DFT results

Q: What does DFT-r2SCAN give for Cu3Pd2Ni [P-1]?
A: The average Bader volume of Ni is 11.2 Å3, the average Bader volume of Pd is 15.3 Å3 and the average Bader volume of Cu is 11.2 Å3.

Q: What does DFT-r2SCAN give for Ru2VSc [P4/mmm]?
A: The shortest Sc–Ru distance is 2.67 Å and the shortest V–Ru distance is 2.67 Å.

Q: What does r2SCAN+rVV10 give for CuIrSrBa [R3m]?
A: The mean Bader effective charge QB of Ba is 0.92 e, the mean Bader effective charge QB of Sr is 0.90 e, the mean Bader effective charge QB of Ir is -1.48 e and the mean Bader effective charge QB of Cu is -0.34 e.

Q: What does r2SCAN+rVV10 shifted to the HSE06 gap give for K2SbBr5 [C2]?
A: The theoretical offset of the absorption onset above the band gap is 0.03 eV, the lowest photon energy with direct absorption coefficient α_dir ≥ 10 μm⁻¹ is 2.42 eV, the optical absorption coefficient for vertical transitions at a wavelength of 589 nm is 0.00 per μm and the ideal solar cell efficiency for a 0.5 μm thick absorber with direct absorption only is 14.2 %.

Q: What does r2SCAN+rVV10 give for C7H6CoN4 [C2/c]?
A: The 1s orbital population per H atom (occupied states) is 0.7 and the H 1s-band center vs. VBM (occupied states) is -6.74 eV.

Q: What does DFT-HSE06 give for NbBiBa2O6 [R-3]?
A: The theoretical Eg is 3.15 eV.
When NbBiBa2O6 (double perovskite, R-3) is measured, the band gap is 2.8 eV (film, 300 K, UV-vis-NIR absorption).

Task: estimate the DFT-HSE06 result for Tb2Pb2O7 [Fd-3m] (remark: 4f levels left out).
Answer: theoretical Eg 2.29 eV

Task: estimate the DFT-r2SCAN result for LaCu2GaSi [P4/nmm].
Answer: formation energy from the elements -0.57 eV/atom